Simulation summary

1. Co2B (I4/mcm, #140), AFM, alternating (001) planes: AM05 density of states N(E) averaged over approximately EF ± 0.4 eV 1.405 states/eV per atom, maximum local spin moment 0.396 μB [lab value: Co2B (tetragonal I4/mcm): ordered moment 0.76 μB (for Co, magnetization)]
2. HfZr3Ti3Tl (P3m1, #156): SCAN density of states N(E) averaged over approximately EF ± 0.4 eV 1.118 states/eV per atom